Simulation summary

| Formula | Space group | Case | Functional | Remark | Result | measured |
|---|---|---|---|---|---|---|
| RbIrF6 (rubidium hexafluoroiridate(V)) | R-3m | with the lattice vectors of KIrF6 | PBEsol | - | net magnetization 0.2 μB/atom | - |
| KLi2VO4 | I-42m | external pressure of 2.5 GPa | r²SCAN | - | static dielectric constant 7 | - |
| WOBr3 (tungsten oxytribromide) | C2/m | - | vdW-DF-cx | - | D(E) averaged from about 0.2 eV below to about 0.2 eV above EF 0.979 states/eV per atom | - |
| rock-salt strontium oxide | - | +1.2% (110) biaxial strain | PBEsol | - | lowest optical phonon frequency at Γ (imaginary shown as negative) 179.0 cm^-1; direction-averaged optical dielectric constant 3.880; long-wavelength index of refraction (isotropic average) 1.970 | unstrained SrO (rock-salt, Fm-3m): refractive index 1.856 (at 656 nm); unstrained SrO (rocksalt, Fm-3m): electronic permittivity 3.46 |
| InCl2Br | C2/m | +4.5% shear deformation between [010] and [001] | PET-OMat-S+D3(BJ) (machine-learned potential) | without LO-TO splitting | highest phonon wavenumber at q = 0 (without LO–TO splitting) 269 cm^-1 | - |
| R-niobium pentoxide | - | ε = +2% along [010], all other strain components zero | DD-r2SCANH | - | calculated VBM–CBM gap 4.4 eV | unstrained Nb2O5 (orthorhombic T-phase, Pbam): band gap 3.42 eV (powder, UV-vis spectroscopy) |
| ordered BaZn0.5Cd0.5Sn | C2/m | - | PBEsol | - | compression modulus 37 GPa | - |
| ZrSi2 (zirconium disilicide) | Cmcm | -1.5% uniaxial strain parallel to [100] | r²SCAN | - | maximum first-shell bond length around silicon 2.968 Å; strain averaged over the two transverse directions 0.411 % | - |
| ordered Sc0.25In0.5Al0.25N | R3m | - | r²SCAN | - | mean atomic volume 11 Å³/atom | - |
| Li2ReCl6 | R-3 | - | r2SCAN+rVV10 | - | highest spin magnetic moment among all atomic sites 2.493 μ_B | - |
| Ti2Ag | I4/mmm | -2% uniaxial strain along [100] | rSCAN | - | mean atomic volume 17 Å³/atom | - |
| Cd2NH | R-3m | - | PET-OMAD-S (machine-learned potential) | - | elastic modulus C11 136.9 GPa; elastic modulus C12 85.23 GPa; elastic modulus C13 45.80 GPa; elastic modulus C33 103.3 GPa; elastic modulus C44 6.46 GPa | - |